Computed values

formula, space group, case, functional, remark, result, experimental value
Ga2InAs3, Cm, -, r2SCAN meta-GGA, -, average volume per atom 25 Å3/atom, -
AuFeCr2Te6, R3, "neutral Cr vacancy (7-fold site), 30-atom cell", rVV10, -, electronic DOS in a window of about ±0.4 eV centered on the Fermi energy 0.729 states/eV per atom; near-E_F spin polarization -15.10 %; net spin magnetisation per cell 18.97 μ_B; maximum local spin moment 2.950 μ_B, -
Ti2SiGe3, P2/c, -, GGA-PBEsol, -, average volume per atom 15 Å3/atom, -
ZrO2, Ccce, "neutral Zr vacancy, under +2% of biaxial strain in the (110) plane, 24-atom cell, Zr-rich", GGA-PBEsol, -, E_form 16.4 eV, -
Sn2Ge3Se2Te3, Cm, "(010) slab, 6.3 Å thick", GGA-PBE, doubtful: it includes the strain energy of another functional's geometry, surface energy 0.3 J/m^2, -
Bi2Te3, R-3m, "nanosheet, 3 ML", PBE+D3, -, CBM depth below vacuum 4.3 eV, Bi2Te3 (R-3m): electron affinity 5.2 eV
MoWSe3Te, C2/m, "nanosheet, 2 ML", r2SCAN meta-GGA, -, ionization potential (IP) 4.6 eV, -
NiCo2Si6, P-3m1, "(11-20) slab, 3.8 Å thick", DFT-LDA, -, electronic DOS in a window of about ±0.2 eV centered on the Fermi energy 0.506 states/eV per atom, -
ferroelectric NbLiO3, -, "(11-20) slab, 10.4 Å thick", GGA-PBE, -, surface energy 0.9 J/m^2, -
InNiPdSb, -, "film with its surfaces parallel to the (100) planes, approximately 7 Å thick, indexed in the ordered unit cell, with Au on the outermost In sites", GGA-PBEsol, -, calculated E_g 0.0 eV, -
Na3AuO, Pm-3m, -, HSE06@PBE, -, calculated E_g 2.1 eV, -
MgZn3Ge2Si2N8, P1, -, r2SCAN meta-GGA, -, average distance from Mg to its 4 nearest neighbors 2.077 Å, -
ZrGe2SiO8, Pm, -, r2SCAN meta-GGA, -, calculated E_g 2.1 eV, -
CoRh, R-3m, -, GGA-PBE, -, lattice constant a 2.644 Å; c-axis length 12.72 Å; mass density 10.46 g/cc; mean nearest-neighbor separation 2.613 Å; separation of the closest pair of atoms 2.613 Å, -
Ni7Pt, C2/m, -, EAM (force field), -, Voigt–Reuss–Hill shear modulus 80.23 GPa; Young's modulus E in the Hill approximation 212.1 GPa, -
HfTaNbVC4, R3m, -, GGA-PBEsol, -, average volume per atom 11 Å3/atom, -
FeB-type TiSi, -, "(001) slab, 5.0 Å thick", GGA-PBE, -, surface energy 2.4 J/m^2, -
beta-MoGe2, I4/mmm, -, r2SCAN meta-GGA, -, electronic DOS in a window of about ±0.2 eV centered on the Fermi energy 0.183 states/eV per atom; average band velocity magnitude at E_F 4.027 10⁵ m/s, -
GaIn4P3As2, R3m, "(11-20) slab, 4.2 Å thick", LAK, -, CBM depth below vacuum 3.5 eV, -
cubic ZnTe, -, "(110) slab, 8.7 Å thick", r2SCAN+D4, -, surface energy 0.4 J/m^2, "surface energy 0.56 J/m² ((110) face, fracture energy, fracture experiments)"
SnGe, P-6m2, "(0001) slab, H-passivated thin film, t = 7.0 Å", WC, -, electronic DOS in a window of about ±0.2 eV centered on the Fermi energy 0.022 states/eV per atom, -
chalcopyrite GaLiSe2, -, "(110) slab, 6.2 Å thick", HSE06@PBE, -, calculated smallest direct gap 3.358 eV, "bulk GaLiSe2 (I-42d): band gap 3.4 eV (powder, optical band gap)"
C38-type AlMnGe, -, "(100) slab, 5.8 Å thick", GGA-PBE, -, work function Φ 4.6 eV, -
MgZnO2, Cmmm, "neutral Zn vacancy, 32-atom cell", GGA-PBE, -, net spin magnetisation per cell 2 μ_B; maximum local spin moment 0.384 μ_B, -
NbTiO4, Cm, -, r2SCAN meta-GGA, -, calculated E_g 0.0 eV, -
SiGe5N8, I-4, "point defect O_i[0], cell size N_atoms = 28", r2SCAN meta-GGA, -, maximum displacement of a host atom from its unrelaxed position 0.595 Å, -
ZrHfS6, Pm, "nanosheet, layer count 1", PBE0@PBE, doubtful, CBM depth below vacuum 4.1 eV, -
germanane (GeH), P-3m1, "nanosheet, 3 ML", DFT-LDA, -, ionization potential (IP) 5.0 eV, -
PtS2, P-3m1, "nanosheet, 2 ML", DFT-LDA, -, cleavage energy E_cl 0.4 J/m^2, -
NbSi3C4, R3m, -, r2SCAN meta-GGA, "doubtful: the average over energy may be far from the value at the Fermi level itself, and can even change the other way", electronic DOS in a window of about ±0.4 eV centered on the Fermi energy 0.266 states/eV per atom, -
Al5GaP3As3, P3m1, -, HSE06@PBE, -, calculated maximum gap around the Fermi energy 2.027 eV; calculated energy gap between occupied and unoccupied states 2.027 eV, -
Ti2Ag, I4/mmm, "(110) surface, 8.1 Å film", LDA (VWN), doubtful: it includes the strain energy of another functional's geometry, surface energy 2.2 J/m^2, -